First-principles data

| crystal | symmetry | case | functional | remark | result | experiment |
|---|---|---|---|---|---|---|
| Ag2HgGeS4 | I-4 | - | optB88-vdW | - | calculated smallest direct gap 0.254 eV | - |
| PbSnSe₂ | P4/nmm | - | GAM | - | calculated smallest direct gap 0.740 eV | - |
| Cs₂Al₂P₂S | C2/m | (001) biaxial strain, ε = +1% | SCAN | - | calculated smallest direct gap 2.461 eV | - |
| In4GaAs5 | Imm2 | -3% uniaxial strain along [100], other dimensions held | HSE12s | - | calculated smallest direct gap 0.607 eV | In0.8Ga0.2As (alloy, zinc blende, F-43m): band gap = 0.55 eV (film, 77 K, photoluminescence) |
| InAl₃Sb₂As₂ | Cm | (010) biaxial strain, ε = -0.8% | PBEsol | doubtful: the gap is so narrow that the bands may be crossed or inverted | calculated smallest direct gap 0.058 eV | - |
| SiH₃I | Cmc2₁ | at 4 GPa | PBE0 | - | calculated smallest direct gap 6.091 eV | - |
| ZnBr₃ | C2 | - | HSE12 | - | calculated smallest direct gap 4.115 eV; hole mass (harmonic mean over directions) 2.620 m_e; shear modulus (Hill average) 3.34 GPa; Young's modulus (Hill average) 7.89 GPa; Poisson's ratio (Hill average) 0.183; longitudinal speed of sound in a polycrystal 1.575 km/s | - |
| ScInAl₂N₄ | P2/m | (001) biaxial strain, ε = +2% | HSE06 | - | calculated smallest direct gap 3.110 eV | - |
| BaS | R3m | - | SCAN+rVV10 | - | calculated smallest direct gap 2.832 eV | BaS (NaCl type, Fm-3m): smallest direct gap = 3.94 eV (single crystal, 2 K, direct gap at X point) |
| BaSr₂Ga₃Sn₃H₃ | R3 | - | HSE06 | - | calculated smallest direct gap 1.065 eV | - |
| CaNbNO₂ | P4mm | - | TASK | - | calculated smallest direct gap 2.962 eV | - |
| LuScNb₂O₈ | Cm | - | TPSSh | - | calculated smallest direct gap 4.815 eV | - |
| ZnScAlSSe3 | P1 | - | r²SCANh | - | calculated smallest direct gap 3.400 eV | - |
| Mg₃HgSe₄ | P4̄3m | (111) biaxial strain, ε = +0.8% | HSE06 | - | calculated smallest direct gap 2.219 eV | - |
| SrPb₂O₂I₂ | C2/m | +3% biaxial strain parallel to (001), zero out-of-plane strain | DD-r²SCANH+SOC | - | calculated smallest direct gap 3.916 eV | - |
| ZnCd₂Se₃ | P3m1 | under uniaxial strain of -3% in the [0001] direction | HSE06 | - | calculated smallest direct gap 1.628 eV; energy relative to the unstrained cell 5.545 meV/atom; uniaxial stress, positive in tension -2.143 GPa | unstrained ZnCd2Se3 (alloy, P63mc): band gap = 1.99 eV (295 K, photoluminescence) |
| NaRhSe2 | R-3m | - | HSE06 | - | calculated smallest direct gap 1.859 eV | - |
| Ag2MgGeS2Se2 | Fmm2 | - | mBJ | - | calculated smallest direct gap 1.397 eV | - |
| Ba₃Lu₂S₆ | I4/mmm | - | RS-DDH+SOC | - | calculated smallest direct gap 2.844 eV | - |
| HfTi₃Si₂C₆ | P3m1 | - | HSE06 | - | calculated smallest direct gap 1.507 eV | - |
| LaSeO₃Cl | P2₁/m | - | PBEsol | - | calculated smallest direct gap 4.646 eV | - |
| Ga₃VO₇ | R3m | (112̄0) biaxial strain, ε = +1% | r2SCAN | - | calculated smallest direct gap 3.725 eV | - |
| MgGa2Se4 | Fd-3m | - | TASK | - | calculated smallest direct gap 1.745 eV | MgGa2Se4 (defect chalcopyrite-like, tetragonal, I-4): band gap = 2.96 eV (powder, 300 K, UV-Vis-NIR diffuse reflectance) |
| InGa₃N₄ | R3m | sheared by +0.75% between the [11̄00] and [112̄0] axes | r2SCAN | - | calculated smallest direct gap 0.919 eV | InGa3N4 (alloy, P63mc): band gap = 2.55 eV (film, 105 nm, 295 K, optical transmission) |